Simulation summary

As measured, C4H14Cl2N2Pd (P21/c) has a volume of 10.42 Å³/atom (293 K, diffraction).
Task: estimate the r²SCAN+rVV10 result for C4H14Cl2N2Pd in P21/c.
Answer: volume per atom 9.7 Å3/atom

Q: What does r²SCAN+U+rVV10 give for dittmarite-type NH4NiPO4·H2O?
A: The in-plane electron mass is 43 m₀, the electron effective mass mn* (density of states) is 21 m₀, the effective density of states in the conduction band at room temperature is 2.4e+21 cm⁻³, the ΔE to next CB (same spin) is 0.00 eV, the hole eff. mass is 16 m₀ and the in-plane hole effective mass m*h,∥ is 11 m₀.

Q: What does DFT (r2SCAN) give for the terbium copper germanide Tb3Cu4Ge4 in Immm?
A: The average interband ε₂ between 800 and 2500 nm is 18.

Task: estimate the DFT (r2SCAN) result for Nb5Mo4Pt in P4/mmm (remark: metallic, and in good metals electrons carry most of the heat).
Answer: K/G 3.20, compressional wave velocity 5.55 km/s, transverse sound velocity 2.61 km/s, Debye sound velocity vD 2.94 km/s, θD 342 K and glass limit of κ_lat 0.92 W/(m K)